Calculated properties

PBEsol predicts that Al8C4S3O in R3m (+1% (0001) biaxial strain) has an atomic volume of 15.1 Å³ per atom. In experiments on PtAl2 (Fm-3m), the volume is 17.20 Å³/atom (diffraction). r²SCAN predicts that PtAl2 in P4/mmm has an atomic volume of 17.4 Å³ per atom. PBE predicts that Li2CrCoP2 in P-4m2 has an atomic volume of 13.9 Å³ per atom. r²SCAN predicts that CoZnO2 in P-6m2 has a DOS within ~0.2 eV of E_F of 0.391 states/eV per atom, a spin polarization ratio near the Fermi energy of -99.83 % and a largest local spin magnetic moment μ_spin of 2.672 Bohr magnetons. r²SCAN gives ordered Ta0.5Nb0.5 in Cmmm a lowest zone-center optical phonon frequency (negative if imaginary) of 115.1 cm-1. PET-OMat-S+D3(BJ) (machine-learned potential) gives antifluorite dilithium selenide a lowest zone-center optical phonon frequency (negative if imaginary) of 311.9 cm-1. PBE predicts that ordered Sn0.75Si0.25C in P-43m (+1.2% (001) biaxial strain) has a static dielectric constant ε_0 of 13.8. In the lab, BePd (Pm-3m) shows a volume of 11.13 Å³/atom (diffraction). PBE predicts that CsCl-type BePd has an atomic volume of 11.3 Å³ per atom. Experimentally, PbFCl (P4/nmm) has a density of 7.11 g/cm³ (single crystal). LDA gives PbFCl in F-43m a lattice parameter a of 6.404 angstrom, a density ρ of 6.616 g/cc and a mean nearest-neighbour distance of 2.773 angstrom. LDA predicts that Ga4NAs3 in Cmmm has a DOS within ~0.2 eV of E_F of 0.393 states/eV per atom. PBE gives WGeSi in C2/m (remark: doubtful) a DOS within ~0.2 eV of E_F of 0.149 states/eV per atom. PBEsol gives ZrV3O8 in C2/m a total magnetic moment per atom of 0.25 μB per atom. PBEsol gives ordered Si0.5Sn0.5 in P6_3/mmc a density of states at the Fermi energy of 0.512 states/eV per atom and a ⟨v_F⟩ of 9.744 10⁵ m/s. Stillinger-Weber (force field) predicts that ordered Cd0.5Hg0.5S0.25Te0.75 in Pm has a Voigt–Reuss–Hill shear modulus of 18.49 GPa, a VRH Young's modulus of 49.10 GPa, a Poisson's ratio (Voigt–Reuss–Hill average) of 0.328, a polycrystalline longitudinal sound velocity of 3.237 km/s, a speed of sound (shear waves, polycrystal) of 1.638 km/s and a Debye characteristic temperature from elastic data of 173.4 K. HSE06@PBE predicts that caesium aluminate in Fd-3m has a calculated band gap of 5.94 eV. rev-vdW-DF2 predicts that Li4TaBiNb2O12 in R3 (uniaxial ε_[0001] = +3%, ε_⊥ = 0) has a hole effective mass m_h* harmonically averaged over directions of 2.176 m0.